ordered Sn0.1Si0.4Ge0.5 (Cm, monoclinic); PBE; mean electron effective mass: 0.24 electron masses
Hf2PtS4Se2 (P-3m1, trigonal); HSE06@PBE; calculated band gap: 1.30 eV
lead dibromide (Pnma, orthorhombic), -1% [100] uniaxial strain; HSE06@PBE; calculated smallest direct gap: 3.353 eV
zinc-blende BP (F-43m), +3% biaxial strain in the (001) plane, other dimensions held; GFN1-xTB (tight binding); lowest optical phonon at the zone centre (negative if imaginary): 731.8 cm⁻¹
FeCoNi2B2 (Fmm2), -2.4% uniaxial strain along [010]; RPBE; net magnetic moment: 0.47 μB per atom
SrTiO3 (Pm-3m), on the lattice of SrMnO3; RPBE; calculated band gap: 1.89 eV [measured: unstrained SrTiO3 (Pm-3m): band gap = 3.2 eV (bulk)]
Pb2ZnSTe2 (P3m1, trigonal); HSEsol; calculated band gap: 1.46 eV
NaPt3Al (P6/mmm, hexagonal); LAK; density of states within about 0.2 eV of the Fermi level: 0.293 states/eV per atom
InBiSb4Se6Te3, two-dimensional (2D) nanosheet; r²SCAN+D4; hole mass (harmonic mean over directions): 0.527 m_e
WRe2 (Fmmm, orthorhombic); LDA; density of states within about 0.2 eV of the Fermi level: 0.911 states/eV per atom; mean Fermi velocity: 6.755 10⁵ m/s
ordered PbHf0.5Zr0.5O3 (I4mm, tetragonal), +1% biaxial strain parallel to (110); PET-OMat-S (machine-learned potential); volume: 14.9 Å³ per atom
Na2La2Si3O10 (I4/mmm, tetragonal); PBE0; calculated band gap: 5.19 eV
diamond (carbon), +1.5% biaxial strain parallel to (111); AIREBO (force field); energy relative to the unstrained cell: 10.59 meV/atom; mean in-plane stress, positive in tension: 19.30 GPa
SrV2C2 (P4mm, tetragonal), spin polarisation off; RPBE; density of states within about 0.4 eV of the Fermi level: 0.728 states/eV per atom
CaZnPI (R3m, rhombohedral); HSE06@PBE; calculated smallest direct gap: 2.538 eV
FeGaO3 (R32), at 4 GPa; HSE06; net magnetic moment: 0.00 μB per atom [measured: FeGaO3 (orthorhombic Pc2_1n, Pna21) at ambient pressure: saturation moment per atom = 0.09 μB (ceramic, 5 K, vibrating sample magnetometry)]
Eu3FeO (Pm-3m, cubic), -3% biaxial strain in (110), no Poisson relaxation; PBEsol; largest spin moment on one atom: 6.622 μB
BFO (R3c, rhombohedral), spin polarisation off; PBEsol; volume: 10.8 Å³ per atom [measured: BiFeO3 (R3c): volume = 12.48 Å³/atom (diffraction)]
In7NP3As3 (Imm2, orthorhombic), +1.5% biaxial strain parallel to (001); PBEsol; energy relative to the unstrained cell: 2.797 meV/atom; mean in-plane stress, positive in tension: 1.223 GPa
WMn22B6 (F-43m, cubic); PBE; lattice constant a: 10.54 Å
MnNi4 (I4/mmm, tetragonal); PBE; density of states within about 0.2 eV of the Fermi level: 1.412 states/eV per atom; spin polarisation near the Fermi level: -55.24 %; largest spin moment on one atom: 3.149 μB [measured: Ni0.8Mn0.2 (alloy): ordered moment = 0.98 μB (for Mn, 96 K, in 20 kOe field, neutron diffuse scattering)]
Hf2SnSe4Te2 (P3m1, trigonal); LDA; calculated band gap: 0.00 eV
CoTi (Pm-3m, cubic); PBEsol (remark: doubtful); shear modulus (Hill average): 58.77 GPa; Young's modulus (Hill average): 158.8 GPa; elastic constant C11: 242.4 GPa [measured: shear modulus = 54 GPa, Young's modulus = 143 GPa, C11 = 203 GPa (rectangular parallelepiped resonance)]
NbWCN (Pmm2); PW91; density of states within about 0.2 eV of the Fermi level: 0.118 states/eV per atom